| crystal | symmetry | system | theory | result | experiment |
|---|---|---|---|---|---|
| tin silicide SnSi7 | P3m1 | keeping the GeSi7 lattice | GFN1-xTB (tight binding) | lowest q = 0 optical phonon frequency ν_opt (minus sign if imaginary) 37.54 cm-1 | - |
| CuPt-ordered InGaSb2 | R3m | biaxially strained by -2% in the (0001) plane | PBEsol | lowest q = 0 optical phonon frequency ν_opt (minus sign if imaginary) 33.55 cm-1 | - |
| strontium bismuth niobium oxide Sr2BiNbO6 | Pmm2 | - | rVV10 | lowest q = 0 optical phonon frequency ν_opt (minus sign if imaginary) -64.52 cm-1 | - |
| Hg2SeTe | R3m | at 1.5 GPa | MACE-MPA-0 (machine-learned potential) | lowest q = 0 optical phonon frequency ν_opt (minus sign if imaginary) 21.71 cm-1 | - |
| Rb2TeF6 | Fm-3m | - | PBE | lowest q = 0 optical phonon frequency ν_opt (minus sign if imaginary) -65.43 cm-1; ε∞ (isotropic average) 2.151; long-wavelength index of refraction (isotropic average) 1.466; double refraction (ne − no) 0.000 | - |
| WC-type MoP | - | biaxially strained by -0.8% in the (0001) plane | PBE | lowest q = 0 optical phonon frequency ν_opt (minus sign if imaginary) 400.2 cm-1 | - |
| TiWAs2 | Imm2 | -0.5% biaxial strain in the (010) plane | PBEsol | lowest q = 0 optical phonon frequency ν_opt (minus sign if imaginary) 139.8 cm-1 | - |
| Sn6S3SeTe2 | C2/m | - | PET-MAD-S 1.6 (machine-learned potential) | lowest q = 0 optical phonon frequency ν_opt (minus sign if imaginary) -68.93 cm-1 | - |
| ScYO3 | P3m1 | at 10 GPa | PBEsol | lowest q = 0 optical phonon frequency ν_opt (minus sign if imaginary) 175.9 cm-1 | - |
| hexagonal La2O2S | - | biaxially strained by +1.2% in the (11-20) plane | PBEsol | lowest q = 0 optical phonon frequency ν_opt (minus sign if imaginary) 101.9 cm-1; ε∞ (isotropic average) 5.365; long-wavelength index of refraction (isotropic average) 2.316 | unstrained La2O2S (P-3m1): electronic permittivity 4.67, refractive index 2.21 |
| mercury zinc telluride HgZnTe2 | R3m | (0001) in-plane biaxial strain of +2.4%, no out-of-plane cell relaxation | PBEsol | lowest q = 0 optical phonon frequency ν_opt (minus sign if imaginary) 27.44 cm-1 | - |
| tin germanide SnGe | P63mc | +1.2% uniaxial strain parallel to [0001] | LDA | lowest q = 0 optical phonon frequency ν_opt (minus sign if imaginary) 42.50 cm-1 | - |